DFT results

According to r²SCAN, the (11-20) surface of CsCrTe2 (space group R-3m) (8.3 Å film) has a mean distance to the nearest neighbour of 2.969 Å, a distance between the film's outermost nuclei of 7.569 Å and a shortest distance between two atoms of 2.640 Å.
According to r²SCAN, θ-CuGa₂ has a density of states within about 0.4 eV of the Fermi level of 0.246 states/eV per atom.
According to rMS-RPBEl, a neutral germanium interstitial (Geᵢ) in Ge₃Si₂ (space group I4₁/amd, no. 141) (supercell of 30 atoms, under germanium-rich conditions) (remark: doubtful: it includes the strain energy of another functional's geometry) has a formation energy of 3.62 eV.
At the HSE06 level, a (11-20)-oriented surface of TaAlN₂ (space group P3m1, no. 156) (film 6.2 angstroms in thickness) shows a calculated band gap of 1.05 eV.
At the MEAM (force field) level, MoPt₅ (space group P-62m, no. 189) shows an elastic constant C44 of 61.40 GPa, a Poisson's ratio (Hill average) of 0.381, a longitudinal speed of sound in a polycrystal of 4.294 km/s, a transverse speed of sound in a polycrystal of 1.884 km/s and an elastic Debye temperature of 257.1 K.
At the r²SCAN level, gold replacing cobalt (AuCo) in La₅CoSn (space group P4/mmm, no. 123) (1/4 substitution) shows a lattice constant a of 5.046 Å, a lattice constant c of 8.297 Å, a mean distance from the doped site to its 8 nearest neighbours of 3.156 Å and a change in volume per atom of 2.107 %.
At the r²SCAN+D3(BJ) level, Ge substituting for Ga in GaS (space group R-3m) (1 in 14) shows a calculated widest gap near the Fermi level of 1.114 eV and a calculated gap between filled and empty levels of 0.218 eV. In the lab, GaS (3-layer polytype, R-3m) shows a band gap of 2.55 eV (film, room-temperature photoluminescence).
According to HSE06, a neutral silver monovacancy (VAg) (next to 6 Ag and 8 Sc) in Sc₃CoAg₂ (space group Cmmm, no. 65) (36-atom simulation cell, with respect to the elemental phases) (remark: doubtful: it includes the strain energy of another functional's geometry) has a formation energy of 1.47 eV.
At the LDA level, Al₂PAs (space group P-4m2, no. 115) shows a calculated widest gap near the Fermi level of 1.303 eV and a calculated gap between filled and empty levels of 1.303 eV.
At the HSE06 level, Sr6SeTe5 (space group C2/m) shows a formation energy of -1.99 eV/atom.
At the SevenNet-l3i5 (machine-learned potential) level, a (100)-oriented surface of Zr₂PdAl₂ (space group P4/mbm, no. 127) (film 12.9 angstroms in thickness) shows a surface energy of 1.41 J/m2.
According to r²SCAN, F substituting for C in Mo2GaC MAX phase (space group P63/mmc) (1 in 8) has a substitution energy of 0.22 eV.